{"formula": "Co2PtPd", "sg": "P4/nmm", "xc": "PET-OMat-S (machine-learned potential)", "bulk modulus [GPa]": 168}
{"formula": "C4H5ClN2O4", "sg": "P21/c", "case": "external pressure of 6 GPa", "lab value": "C4H5ClN2O4 (P21/c) at ambient pressure: volume 10.63 Å³/atom (294 K, diffraction)", "xc": "r2SCAN+D3(BJ)", "volume [Å³/atom]": 8}
{"formula": "InGa4P3Sb2", "sg": "Imm2", "case": "uniaxial [001] strain of +1.6%, laterally clamped", "xc": "r²SCAN", "energy relative to the unstrained cell [meV/atom]": 1.937, "uniaxial stress, positive in tension [GPa]": 1.697}
{"formula": "V2NiRu7Si6", "sg": "Fmm2", "case": "-2.25% biaxial strain in (001), no Poisson relaxation", "xc": "r²SCAN", "mean distance to the nearest neighbour [Å]": 2.404, "shortest distance from V to its first shell of neighbours [Å]": 2.453, "longest distance from V to its first shell of neighbours [Å]": 3.007}
{"formula": "silver gallium sulfide", "sg": "R-3m", "xc": "HISS", "electron effective mass [m_e]": 0.33}
{"formula": "ZnSiPSb", "sg": "Cc", "xc": "HSE06", "calculated band gap [eV]": 1.5}
{"formula": "HfWO5", "sg": "C2/m", "xc": "AM05", "remark": "doubtful", "electron effective mass [m_e]": 1.26}
{"formula": "HfFeNi6", "sg": "P4/mmm", "case": "ε_[001] = -1%, uniaxial", "xc": "r²SCAN", "magnetic moment [μB/atom]": 0.7}